Al4Ga3As7 [R3m], R3m order with 29% unlike pairs | DFT (LDA) (remark: doubtful: it includes the strain energy of another functional's geometry) | E − E(R3m order, 14% unlike pairs): 0.833 meV atom⁻¹
Sc2Ge2Te5 [P-3m1] | DFT (LDA) | mh* (harmonic average over directions): 0.798 mₑ
ordered Sc0.5Al0.5N [Cm] | SevenNet-l3i5 (machine-learned potential) | average volume per atom: 12.2 Å^3/atom
antifluorite Rb2S [Fm-3m], at 2 GPa | PBE+D3(BJ) | static dielectric constant: 5.5
ordered Sn0.25Si0.75 [R3] | DFT (LDA) (remark: doubtful: it includes the strain energy of another functional's geometry) | ΔHf: 0.11 eV atom⁻¹
ordered ZnSi0.25Ge0.75N2 [P1], uniaxial strain ∥ [010]: -2.4% | DFT (r2SCAN) | first-shell Si bond distance (max.): 1.772 Å | average transverse strain: 0.595 %
monoclinic Cu2GeS3, (001) in-plane biaxial strain of +2%, no out-of-plane cell relaxation | DFT-PBEsol | average distance from each atom to its closest neighbor: 2.268 Å | minimum first-shell distance around S: 2.244 Å | first-shell S bond distance (max.): 2.367 Å
NbMo3Si3Ge [Pm] | DFT (r2SCAN) (remark: doubtful: it includes the strain energy of another functional's geometry) | ΔHf: -0.21 eV atom⁻¹
CuAu-type In0.5Ga0.5P, under biaxial strain of -1.5% in the (001) plane | DFT-PBE | min. optical phonon freq. at Γ (imag. as negative): 79.64 cm^-1
TaSnSe4 [P-3m1], at the lattice parameters of VSnSe4 | PBE+D3(BJ) | average distance from each atom to its closest neighbor: 2.649 Å | average distance from the Ta site to its 6 nearest neighbors: 2.626 Å
Ba2CaWS6 [I4/m], +1% biaxial strain in the (100) plane | CHGNet 0.3.0+D3(BJ) (machine-learned potential) | energy difference ΔE with respect to the unstrained lattice: 0.703 meV atom⁻¹ | average in-plane normal stress (+ tensile, − compressive): 0.461 GPa
LaTaO4 [Pmn21] | DFT (LDA) | average electron effective mass: 0.75 mₑ
B2 TiRu [Pm-3m], pressurized to 6 GPa | PBEsol+SOC | mean density of states in a window of roughly ±0.2 eV centred on EF: 0.259 states/eV per atom | ⟨vF⟩: 7.080 10⁵ m/s
CsCl-type YZn | DFT (r2SCAN) | C44: 50.37 GPa | isotropic Poisson ratio (VRH): 0.253 | aggregate compressional wave velocity VP: 4.561 km/s | polycrystalline transverse sound velocity: 2.622 km/s | elastic-constant Debye temperature TD: 306.7 K; vs experiment: C44 47.3 GPa (single crystal, single-crystal measurement), Debye temperature 307 K (from the elastic constants, on a single crystal)
Ga2NP [P-4m2], uniaxial strain ∥ [100]: -3.6% | PET-MAD-S 1.6 (machine-learned potential) | average volume per atom: 15.2 Å^3/atom
VNi2Pb [Fm-3m] | DFT-PBE | average volume per atom: 14.7 Å^3/atom
GeBi3SbTe7 [P3m1] | DFT (r2SCAN) (remark: doubtful: it includes the strain energy of another functional's geometry) | ΔHf: -0.19 eV atom⁻¹
Au2CuSn3 [C2/m], uniaxial strain ∥ [010]: +1% | DFT-PBEsol | computed bandgap energy: 0.00 eV
rock-salt SnS [Fm-3m] | DFT-PBEsol | ΔHf: -0.46 eV atom⁻¹; vs experiment: SnS (Pnma): formation enthalpy -100 kJ/mol (298 K)
MgBe4SSe4 [Imm2] | DFT-PBEsol (remark: without LO-TO splitting) | highest optical phonon frequency at Γ: 593 cm^-1
AgAs2 [I4/mcm] | DFT-PBE (remark: without LO-TO splitting) | highest optical phonon frequency at Γ: 227 cm^-1
TaVS5 [C2/m] | DFT-PBE | ΔHf: -0.63 eV atom⁻¹
WVN2 [P6_3/mmc] | PET-OMat-S (machine-learned potential) | average volume per atom: 9.4 Å^3/atom
Ge2N2O [Cmc2_1] | PW91 | mh* (harmonic average over directions): 1.492 mₑ
ordered Sn0.1Ge0.7Si0.2 [R3m], under biaxial strain of +1% in the (0001) plane | DFT-PBE | energy difference ΔE with respect to the unstrained lattice: 1.833 meV atom⁻¹ | average in-plane normal stress (+ tensile, − compressive): 1.355 GPa
WNi2Cu [Fm-3m] | MS2 | mean density of states in a window of roughly ±0.2 eV centred on EF: 0.764 states/eV per atom | ⟨vF⟩: 2.808 10⁵ m/s
GeSi9 [R3m] | Tersoff (force field) | bulk modulus B: 95 GPa
CdCl2-type CoCl2, uniaxial strain ∥ [11-20]: +1.6% | vdW-DF-cx (remark: without LO-TO splitting) | highest optical phonon frequency at Γ: 277 cm^-1
NbFeSi [Pnma] | DFT-PBE | ΔHf: -0.61 eV atom⁻¹
CuPt-ordered In0.5Al0.5P [R3m], pressurized to 1 GPa | GW (G0W0@PBEsol) | computed minimum direct energy gap: 2.417 eV; vs experiment: In0.5Al0.5P (alloy, F-43m): smallest direct gap 2.69 eV (film, 5 K)
Zr3Ti3C2N4 [Cm], +3% uniaxial strain along [010] | DFT (r2SCAN) | unit-cell parameter a: 16.26 Å | unit cell dimension b: 3.250 Å | length of lattice vector c: 5.443 Å | ρ: 6.091 g/cm3 | average distance from each atom to its closest neighbor: 2.181 Å | minimum first-shell distance around C: 2.174 Å
MnFeCu3Ni3 [P-4m2], at the lattice parameters of MnFePd3Ni3 | DFT-PBEsol | average distance from each atom to its closest neighbor: 2.586 Å | average distance from the Cu site to its 12 nearest neighbors: 2.601 Å